Calculations on MgHg3Zn2S6 (space group P3m1) with PBE yield an electron effective mass of 0.07 mₑ.
With PBEsol, we obtain for trigonal Li₁₈Ga₅Si₃ (space group P3m1) an electronic density of states near the Fermi level (within about 0.4 eV) of 0.298 states/eV per atom.
With PET-MAD-S 1.6+D3(BJ) (machine-learned potential), we obtain for rhombohedral AlF₃ a V/N of 10.5 Å³ per atom. When AlF3 (R-3c) is measured, the volume is 10.90 Å³/atom (diffraction).
Calculations on TaCl5 (space group P21/c) with PBE+D3(BJ) yield an average electronic part of the relative permittivity of 3.161 and a mean long-wavelength refractive index of 1.778.
Calculations on cubic GeSnO₃ (space group Pm3̄m) with PBEsol (remark: without LO-TO splitting) yield a highest optical phonon frequency at Γ of 758 cm^-1.
Calculations on tetragonal LiAgIn₂Te₄ (space group I4̄) with PBE+D3 yield an electron effective mass of 0.09 mₑ.
With vdW-DF-C09, we obtain for tetragonal Pb₂MnZnO₄ (space group P4/mmm) (remark: not the ground state) a net spin moment of 0.00 μ_B/atom.
With PBE+D3(BJ), we obtain for tetragonal MgGeO₃ (space group P4mm) (P = 1.5 GPa) an a of 3.482 Å, a c of 4.638 Å, a volumetric mass density of 4.281 g/cm3, a mean NN distance of 1.862 Å, a shortest Mg nearest-neighbour distance of 2.081 Å and a longest Mg bond length in the first coordination shell of 2.081 Å. Measurements on MgGeO3 (ilmenite, R-3) at ambient pressure find a density of 4.97 g/cm³.
With PBE+D3(BJ), we obtain for Se (space group P3121) an elastic constant C13 of 26.79 GPa, an elastic constant C33 of 98.57 GPa, an elastic constant C44 of 37.20 GPa and a ν (Hill average) of 0.220. When Se (P3121) is measured, the C13 is 26.2 GPa (hexagonal, single crystal, 300 K), the C33 is 83.6 GPa (single crystal), the C44 is 14.8 GPa (trigonal, single crystal, 298 K) and the Poisson's ratio is 0.27 (from measured elastic constants, ultrasonic).
With WC, we obtain for cubic BaFeO₃ (space group Pm3̄m) (+0.75% shear deformation between [001] and [110]) an electronic density of states near the Fermi level (within about 0.2 eV) of 0.215 states/eV per atom, a spin polarization near the Fermi level of -14.83 %, a maximum local spin moment of 2.918 μ_B, a strain energy per atom of 0.263 meV/atom and a shearing stress (τ) of 0.938 GPa.
Calculations on hexagonal Pd₂IrNiGe₂ (space group P6̄m2) with PBEsol yield an electronic density of states near the Fermi level (within about 0.2 eV) of 0.489 states/eV per atom.
With PBEsol, we obtain for orthorhombic VSnS₄ (space group Cmmm) (P = 6 GPa) an a of 7.836 Å, a cell length b of 7.889 Å, a c of 3.688 Å, a volumetric mass density of 4.340 g/cm3, a mean NN distance of 2.329 Å and a shortest Sn nearest-neighbour distance of 2.482 Å.
With r2SCAN, we obtain for orthorhombic Sc₂AlN₃ (space group Immm) an a of 3.067 Å, a cell length b of 4.436 Å, a c of 9.191 Å, a volumetric mass density of 4.220 g/cm3, a mean NN distance of 2.129 Å and a shortest Sc nearest-neighbour distance of 2.164 Å.
Calculations on a freestanding sheet of SnSe (in-plane εxx = εyy = +2%) with revPBE yield a valence band maximum below the vacuum level of 4.68 eV.
With HSEsol, we obtain for In2Sb2SeTe5 (space group Cm) a theoretical energy band gap of 0.00 eV.
With HSE06, we obtain for vacancy-ordered double perovskite Cs₂SnCl₆ (space group Fm3̄m) a theoretical energy band gap of 3.98 eV. When it is measured, the band gap is 3.9 eV (vacancy-ordered double perovskite).
With MACE-MPA-0 (machine-learned potential), we obtain for trigonal ordered In₀.₅Ga₀.₅Sb (space group P3m1) an elastic constant C44 of 17.98 GPa.
With PBE, we obtain for tetragonal AlNb (space group P4/mmm) an electronic density of states near the Fermi level (within about 0.2 eV) of 0.565 states/eV per atom, a mean Fermi speed of 5.090 10⁵ m/s, an elastic constant C11 of 303.7 GPa, an elastic constant C12 of 39.57 GPa, an elastic constant C13 of 103.9 GPa and an elastic constant C33 of 211.0 GPa.
Calculations on HfSnO4 (space group R-3m) with PBEsol yield a ΔHf of -2.56 eV per atom.
Calculations on orthorhombic LiFe₂ZnAs₂ (space group Pmma) (+2% (001) biaxial strain) with PBEsol yield an electronic density of states near the Fermi level (within about 0.4 eV) of 0.551 states/eV per atom, a strain energy per atom of 5.797 meV/atom and an average in-plane normal stress (+ tensile, − compressive) of 3.655 GPa.
With SevenNet-0 (machine-learned potential), we obtain for trigonal Al₂PBi (space group P3m1) (+2.4% biaxial (112̄0) strain at constant perpendicular cell length) a strain energy per atom of 10.53 meV/atom and an average in-plane normal stress (+ tensile, − compressive) of 2.560 GPa.
With HSEsol, we obtain for cubic Mo₄InSe₈ (space group F4̄3m) a net spin moment of 0.08 μ_B/atom.
Calculations on BaCaVO4 (space group I4mm) (-3% biaxial strain in the (100) plane) with PBEsol yield a net spin moment of 0.11 μ_B/atom.
With r2SCAN, we obtain for SnGe3Se4 (space group Pm) an electron effective mass of 0.23 mₑ.